Calculated properties

Ca5Pt4 (C2/m) (+2.25% biaxial strain in the (001) plane) was studied in SevenNet-0 (machine-learned potential), where its V/N equals 24.7 Å3/atom.
Within SevenNet-0 (machine-learned potential), Cs2NaNbOF5 (I4mm) is found to have a V/N of 18.2 Å3/atom.
Within DFT (PBEsol), Ag3 Co1 Ni4 (P4mm, No. 99) is found to have a V/N of 12.8 Å3/atom.
Ag2 Bi1 Ga1 Se4 (P1, No. 1) (P1-ordered) was studied in DFT (PBEsol), where its V/N equals 21.7 Å3/atom.
Within DFT (PBEsol), Ba3 O7 V2 (I4/mmm, No. 139) (FM) (remark: doubtful) is found to have a V/N of 13.3 Å3/atom.
S1 Se5 Ti2 V1 (P3m1, No. 156) was studied in rev-vdW-DF2, where its V/N equals 20.4 Å3/atom.
Within hybrid DFT (HSE06), ordered Fe3Ga0.5In0.5 (P4/mmm, No. 123) (remark: doubtful: it relaxed to a cell whose proportions differ from the given one's by over 8%) is found to have a V/N of 13.9 Å3/atom.
As4 In7 P2 Sb1 (R3m, No. 160) (at 2 GPa) was studied in PET-OMAD-S+D3(BJ) (machine-learned potential), where its V/N equals 26.5 Å3/atom.
ordered Mg0.5Zn0.5Pt3 (Fm-3m, No. 225) (-0.8% isotropic strain within the (111) plane) was studied in rVV10, where its V/N equals 15.6 Å3/atom.
Bi1 Br1 Cl1 O4 Sb1 Sr2 (Pm, No. 6) was studied in hybrid DFT (HSE06), where its V/N equals 22.4 Å3/atom.
Within rVV10, C32H30O8S2 (P-1, No. 2) (at 1 GPa) is found to have a V/N of 9.0 Å3/atom. Measurements on C32H30O8S2 (P-1) at ambient pressure find a volume of 9.78 Å³/atom (100 K, diffraction).
Ca1 Mg1 O4 (P21/c, No. 14) (ordered P-1 structure with 67% unlike-atom pairs) was studied in DFT (PBEsol), where its V/N equals 11.0 Å3/atom.
Within DFT (r2SCAN), USb2 (uranium diantimonide) (P4/nmm, No. 129) is found to have a V/N of 28.0 Å3/atom. In experiments on it, the volume is 26.59 Å³/atom (diffraction).
W2Ti3Hf2N7 (R3m) was studied in DFT (PBEsol), where its V/N equals 10.1 Å3/atom.
Within rev-vdW-DF2, AsO (Cmc21) (at 4.5 GPa) is found to have a V/N of 13.7 Å3/atom.
spinel zinc gallium oxide (Fd-3m, No. 227) was studied in vdW-DF3-opt1, where its V/N equals 10.4 Å3/atom.